{"compound": "rock-salt AgCl", "space_group": "Fm-3m", "system": "+1.6% biaxial strain in the (111) plane", "method": "PBEsol", "lattice parameter along the a axis [Å]": 5.454, "ρ [g/cm^3]": 5.876, "avg. NN distance r_NN [Å]": 2.727, "shortest Ag–X distance (X in the first shell) [Å]": 2.727, "longest Ag bond length in the first coordination shell [Å]": 2.727, "relative change in the (111) interplanar spacing [%]": -2.759, "experiment": "unstrained AgCl (cerargyrite, Fm-3m): density = 5.6 g/cm³; unstrained AgCl (sodium chloride structure, Fm-3m): a = 5.547 Å"}
{"compound": "tetragonal SnPbK₂Br₆", "space_group": "P4/mmm, No. 123", "system": "at 1 gigapascals", "method": "PBE", "lattice parameter along the a axis [Å]": 5.832, "cell length c [Å]": 11.66, "ρ [g/cm^3]": 3.701, "avg. NN distance r_NN [Å]": 3.135, "shortest Sn–X distance (X in the first shell) [Å]": 2.875, "longest Sn bond length in the first coordination shell [Å]": 2.916}
{"compound": "hexagonal Cr₃C₂N", "space_group": "P6̄2m, No. 189", "system": "under biaxial strain of -1.6% in the (0001) plane", "method": "PBE", "remark": "doubtful", "lattice parameter along the a axis [Å]": 4.603, "cell length c [Å]": 2.612, "ρ [g/cm^3]": 6.721, "avg. NN distance r_NN [Å]": 2.011, "shortest Cr–X distance (X in the first shell) [Å]": 2.008, "longest Cr bond length in the first coordination shell [Å]": 2.019}
{"compound": "NbSb2", "space_group": "C2/m", "system": "-0.8% biaxial strain in the (010) plane", "method": "r²SCAN", "lattice parameter along the a axis [Å]": 10.20, "cell parameter along the b axis [Å]": 3.696, "cell length c [Å]": 8.330, "ρ [g/cm^3]": 8.219, "avg. NN distance r_NN [Å]": 2.853, "shortest Sb–X distance (X in the first shell) [Å]": 2.794, "experiment": "NbSb2 (C2/m): a = 10.233, b = 3.63, c = 8.329 Å (powder X-ray diffraction, on the paper's own axes); unstrained NbSb2 (monoclinic, C2/m): density = 8.22 g/cm³"}
{"compound": "tetragonal CrBa₂SO₆", "space_group": "I4/mmm, No. 139", "method": "PBE+U", "lattice parameter along the a axis [Å]": 5.492, "cell length c [Å]": 8.413}
{"compound": "tetragonal NiCoCuF₆", "space_group": "P4₂nm, No. 102", "method": "PBE+U", "lattice parameter along the a axis [Å]": 4.679, "cell length c [Å]": 9.629}
{"compound": "Ta2WTiSi4", "space_group": "Pmm2", "method": "r²SCAN", "lattice parameter along the a axis [Å]": 3.031, "cell parameter along the b axis [Å]": 7.970, "cell length c [Å]": 5.069, "ρ [g/cm^3]": 9.574, "avg. NN distance r_NN [Å]": 2.612}
{"compound": "Tl2SnTe3", "space_group": "C2/m", "system": "+1.2% biaxial strain in the (001) plane", "method": "rev-vdW-DF2", "lattice parameter along the a axis [Å]": 24.65, "cell parameter along the b axis [Å]": 4.416, "cell length c [Å]": 7.967, "ρ [g/cm^3]": 6.983, "avg. NN distance r_NN [Å]": 3.000, "shortest Te–X distance (X in the first shell) [Å]": 2.761, "experiment": "unstrained Tl2SnTe3 (orthorhombic, Pnma): density = 7.6 g/cm³ (calculated from lattice parameters, X-ray density)"}
{"compound": "monoclinic Ta₂ScLuO₈", "space_group": "C2, No. 5", "system": "under biaxial strain of -2% in the (001) plane", "method": "PBE", "lattice parameter along the a axis [Å]": 6.735, "cell parameter along the b axis [Å]": 10.63, "cell length c [Å]": 5.026, "ρ [g/cm^3]": 8.554, "avg. NN distance r_NN [Å]": 1.959, "shortest O–X distance (X in the first shell) [Å]": 1.871}
{"compound": "trigonal MoWSSe₃", "space_group": "P3m1, No. 156", "method": "rVV10", "lattice parameter along the a axis [Å]": 3.324, "cell length c [Å]": 12.99, "ρ [g/cm^3]": 7.330, "avg. NN distance r_NN [Å]": 2.534}
{"compound": "orthorhombic ZnMg₃O₄", "space_group": "Cmmm, No. 65", "system": "under biaxial strain of +2.4% in the (001) plane", "method": "PBEsol", "lattice parameter along the a axis [Å]": 6.114, "cell parameter along the b axis [Å]": 8.653, "cell length c [Å]": 2.957, "ρ [g/cm^3]": 4.294, "avg. NN distance r_NN [Å]": 2.122, "shortest Mg–X distance (X in the first shell) [Å]": 2.108}
{"compound": "Mg8S7Se", "space_group": "P3m1", "system": "-1% uniaxial strain along [1-100]", "method": "PBE", "lattice parameter along the a axis [Å]": 4.031, "cell length c [Å]": 26.45, "ρ [g/cm^3]": 2.205, "avg. NN distance r_NN [Å]": 2.470, "shortest Mg–X distance (X in the first shell) [Å]": 2.460, "longest Mg bond length in the first coordination shell [Å]": 2.593}
{"compound": "trigonal TiMoS₄", "space_group": "P3̄m1, No. 164", "system": "under biaxial strain of -1.5% in the (0001) plane", "method": "PBE+D3(BJ)", "lattice parameter along the a axis [Å]": 3.170, "cell length c [Å]": 23.85, "ρ [g/cm^3]": 4.353, "avg. NN distance r_NN [Å]": 2.397, "shortest S–X distance (X in the first shell) [Å]": 2.389, "longest S bond length in the first coordination shell [Å]": 2.403}
{"compound": "trigonal Al₃Cu₄Ag₃", "space_group": "P3m1, No. 156", "method": "r²SCAN", "lattice parameter along the a axis [Å]": 2.801, "cell length c [Å]": 21.21, "ρ [g/cm^3]": 7.591, "avg. NN distance r_NN [Å]": 2.617, "shortest Ag–X distance (X in the first shell) [Å]": 2.732, "longest Ag bond length in the first coordination shell [Å]": 2.807}
{"compound": "trigonal tin(IV) oxide (SnO₂)", "space_group": "P3₂21, No. 154", "system": "at 16 gigapascals", "method": "PBE", "lattice parameter along the a axis [Å]": 4.801, "cell length c [Å]": 5.183, "ρ [g/cm^3]": 7.258, "avg. NN distance r_NN [Å]": 1.968, "shortest O–X distance (X in the first shell) [Å]": 1.968, "longest O bond length in the first coordination shell [Å]": 2.013, "experiment": "SnO2 (tetragonal, P42/mnm) at ambient pressure: density = 7 g/cm³"}
{"compound": "CaTi2O4", "space_group": "Cmcm", "system": "+0.8% uniaxial strain along [010]", "method": "PBE", "lattice parameter along the a axis [Å]": 3.065, "cell parameter along the b axis [Å]": 9.889, "cell length c [Å]": 10.11, "ρ [g/cm^3]": 4.331, "avg. NN distance r_NN [Å]": 2.061, "shortest Ti–X distance (X in the first shell) [Å]": 1.973, "experiment": "CaTi2O4 (orthorhombic CaTi2O4 type (Bbmm), Cmcm): a = 9.718, b = 9.96, c = 3.14 Å (Bbmm setting, single crystal X-ray diffraction, on the paper's own axes)"}
{"compound": "TaW2N3", "space_group": "P-62c", "system": "-1.2% biaxial strain in the (0001) plane", "method": "PBE", "lattice parameter along the a axis [Å]": 4.963, "cell length c [Å]": 5.811, "ρ [g/cm^3]": 15.83, "avg. NN distance r_NN [Å]": 2.200, "shortest Ta–X distance (X in the first shell) [Å]": 2.203, "longest Ta bond length in the first coordination shell [Å]": 2.203}
{"compound": "Rb2MnTe2", "space_group": "Ibam", "method": "PBEsol", "lattice parameter along the a axis [Å]": 7.545, "cell parameter along the b axis [Å]": 14.53, "cell length c [Å]": 6.988, "ρ [g/cm^3]": 4.171, "avg. NN distance r_NN [Å]": 3.094, "shortest Te–X distance (X in the first shell) [Å]": 2.719, "experiment": "a = 7.667, b = 14.571, c = 6.996 Å (diffraction, on the paper's own axes)"}
{"compound": "rhombohedral LiNaAs₂F₁₂", "space_group": "R3̄m, No. 166", "system": "at 3 gigapascals", "method": "PBE", "lattice parameter along the a axis [Å]": 5.373, "cell length c [Å]": 27.36, "ρ [g/cm^3]": 2.969, "avg. NN distance r_NN [Å]": 1.802, "shortest F–X distance (X in the first shell) [Å]": 1.759, "longest F bond length in the first coordination shell [Å]": 1.762}
{"compound": "SnGe", "space_group": "F-43m", "system": "+0.5% uniaxial strain along [111]", "method": "PBE", "lattice parameter along the a axis [Å]": 6.220, "ρ [g/cm^3]": 5.280, "avg. NN distance r_NN [Å]": 2.692, "shortest Sn–X distance (X in the first shell) [Å]": 2.692, "longest Sn bond length in the first coordination shell [Å]": 2.697, "mean transverse strain ε_trans [%]": -0.102}
{"compound": "rhombohedral CoMnNb₂Sb₂", "space_group": "R3m, No. 160", "system": "+1.5% uniaxial deformation along [112̄0]", "method": "PBE", "lattice parameter along the a axis [Å]": 4.244, "cell length c [Å]": 20.48, "ρ [g/cm^3]": 8.393, "avg. NN distance r_NN [Å]": 2.544, "shortest Nb–X distance (X in the first shell) [Å]": 2.472, "longest Nb bond length in the first coordination shell [Å]": 3.010}
{"compound": "tetragonal AlGa₂As₃", "space_group": "I4̄m2, No. 119", "system": "+1% uniaxial deformation along [110]", "method": "PBE", "lattice parameter along the a axis [Å]": 4.081, "cell length c [Å]": 17.13, "ρ [g/cm^3]": 4.554, "avg. NN distance r_NN [Å]": 2.488, "shortest Al–X distance (X in the first shell) [Å]": 2.484, "longest Al bond length in the first coordination shell [Å]": 2.484}
{"compound": "orthorhombic lithium nitridoferrate(III) (Li₃FeN₂)", "space_group": "Ibam, No. 72", "system": "-0.5% uniaxial deformation along [010]", "method": "PBEsol", "lattice parameter along the a axis [Å]": 4.755, "cell parameter along the b axis [Å]": 9.352, "cell length c [Å]": 4.614, "ρ [g/cm^3]": 3.389, "avg. NN distance r_NN [Å]": 1.972, "shortest N–X distance (X in the first shell) [Å]": 1.887, "experiment": "Li3FeN2 (Ibam): a = 4.872, b = 9.677, c = 4.792 Å (powder, X-ray diffraction, on the paper's own axes)"}
{"compound": "hexagonal octalithium silicate (Li₈SiO₆)", "space_group": "P6₃cm, No. 185", "method": "PBEsol", "lattice parameter along the a axis [Å]": 5.399, "cell length c [Å]": 10.62, "ρ [g/cm^3]": 2.226, "avg. NN distance r_NN [Å]": 1.841, "experiment": "a = 5.424, c = 10.626 Å (diffraction)"}
{"compound": "Mo2S3Se", "space_group": "P3m1", "system": "+0.5% uniaxial strain along [1-100]", "method": "PBE+D3(BJ)", "lattice parameter along the a axis [Å]": 3.190, "cell length c [Å]": 12.22, "ρ [g/cm^3]": 5.675, "avg. NN distance r_NN [Å]": 2.421, "shortest Mo–X distance (X in the first shell) [Å]": 2.397, "longest Mo bond length in the first coordination shell [Å]": 2.522}
{"compound": "Ge5Si3", "space_group": "P3m1", "system": "-2.4% uniaxial strain along [0001]", "method": "PBEsol", "lattice parameter along the a axis [Å]": 3.961, "cell length c [Å]": 12.62, "ρ [g/cm^3]": 4.331, "avg. NN distance r_NN [Å]": 2.387, "shortest Ge–X distance (X in the first shell) [Å]": 2.366, "longest Ge bond length in the first coordination shell [Å]": 2.441}
{"compound": "orthorhombic lead(II) zirconate (PbZrO₃)", "space_group": "Amm2, No. 38", "system": "under biaxial strain of +2% in the (001) plane", "method": "PBEsol", "lattice parameter along the a axis [Å]": 4.197, "cell parameter along the b axis [Å]": 5.978, "cell length c [Å]": 5.886, "ρ [g/cm^3]": 7.789, "avg. NN distance r_NN [Å]": 2.106, "shortest Zr–X distance (X in the first shell) [Å]": 2.025, "experiment": "PbZrO3 (Amm2): a = 4.134, b = 5.89, c = 5.897 Å (diffraction, on the paper's own axes); unstrained PbZrO3 (Pbam): density = 8.3 g/cm³"}
{"compound": "tetragonal dimolybdenum nitride (Mo₂N)", "space_group": "I4₁/amd, No. 141", "system": "-1% uniaxial deformation along [001]", "method": "LDA", "lattice parameter along the a axis [Å]": 4.202, "cell length c [Å]": 7.829, "ρ [g/cm^3]": 9.896, "avg. NN distance r_NN [Å]": 2.052, "shortest N–X distance (X in the first shell) [Å]": 2.052, "longest N bond length in the first coordination shell [Å]": 2.103, "experiment": "unstrained Mo2N (β, tetragonal, I41/amd): a = 4.204 Å, density = 9.3 g/cm³"}
{"compound": "orthorhombic NiPd₂CoFe₂", "space_group": "Amm2, No. 38", "method": "PBE", "lattice parameter along the a axis [Å]": 3.754, "cell parameter along the b axis [Å]": 3.698, "cell length c [Å]": 11.11, "ρ [g/cm^3]": 9.518, "avg. NN distance r_NN [Å]": 2.577, "shortest Fe–X distance (X in the first shell) [Å]": 2.547}
{"compound": "B1 aluminium nitride", "system": "under biaxial strain of +2% in the (111) plane", "method": "PBEsol", "lattice parameter along the a axis [Å]": 4.095, "ρ [g/cm^3]": 3.967, "avg. NN distance r_NN [Å]": 2.047, "shortest Al–X distance (X in the first shell) [Å]": 2.047, "longest Al bond length in the first coordination shell [Å]": 2.047, "relative change in the (111) interplanar spacing [%]": -0.318, "experiment": "unstrained AlN (2H, P63mc): density = 3.26 g/cm³; unstrained AlN (Fm-3m): a = 4.045 Å (powder)"}
{"compound": "rhombohedral SnSi₃Ge₄", "space_group": "R3m, No. 160", "system": "under biaxial strain of -2.4% in the (101̄0) plane", "method": "LDA", "lattice parameter along the a axis [Å]": 4.008, "cell length c [Å]": 38.27, "ρ [g/cm^3]": 4.714, "avg. NN distance r_NN [Å]": 2.371, "shortest Si–X distance (X in the first shell) [Å]": 2.329, "longest Si bond length in the first coordination shell [Å]": 2.416}
{"compound": "orthorhombic Ni₂Fe", "space_group": "Cmmm, No. 65", "method": "PBE", "lattice parameter along the a axis [Å]": 3.538, "cell parameter along the b axis [Å]": 10.69, "cell length c [Å]": 3.552, "ρ [g/cm^3]": 8.568, "avg. NN distance r_NN [Å]": 2.501, "shortest interatomic distance involving Ni [Å]": 2.497, "experiment": "Ni2Fe (awaruite, Pm-3m): density = 8.1 g/cm³ (natural mineral, specific gravity, minor Co, S and SiO2)"}